Formula	Symmetry	Method	Atomic volume [Å3/atom]	experiment
monoclinic In<sub>2</sub>ClF	P2<sub>1</sub>/m, No. 11	r²SCAN+rVV10	23.6	-
hexagonal Er<sub>5</sub>Tl<sub>3</sub>	P6<sub>3</sub>/mcm, No. 193	r2SCAN	27.9	-
hexagonal BaCrCdH<sub>6</sub>	P-6m2, No. 187	r2SCAN	12.0	-
orthorhombic Y<sub>2</sub>CuGa<sub>3</sub>	Pmm2, No. 25	r2SCAN	19.8	-
orthorhombic Ba<sub>3</sub>Sr<sub>2</sub>In<sub>3</sub>	Immm, No. 71	r2SCAN	42.9	-
orthorhombic C<sub>9</sub>H<sub>14</sub>Cl<sub>3</sub>HgN	Ama2, No. 40	r²SCAN+rVV10	11.4	-
tetragonal Tl<sub>4</sub>TeCl<sub>2</sub>	I-42d, No. 122	r²SCAN+rVV10	31.6	-
monoclinic Ba<sub>2</sub>ZnIn<sub>2</sub>	C2/m, No. 12	r2SCAN	34.0	-
tetragonal Ni<sub>6</sub>SiAs	P4/mmm, No. 123	r2SCAN	10.8	-
monoclinic C<sub>5</sub>H<sub>13</sub>NO	P2<sub>1</sub>/c, No. 14	r²SCAN+rVV10	7.4	volume = 8.20 Å³/atom (205 K, diffraction)
rhombohedral K<sub>4</sub>La<sub>3</sub>ScS<sub>8</sub>	R-3m, No. 166	r²SCAN+rVV10	27.2	-
tetragonal AgIn<sub>12</sub>Bi<sub>3</sub>	P4/mmm, No. 123	r2SCAN	27.3	-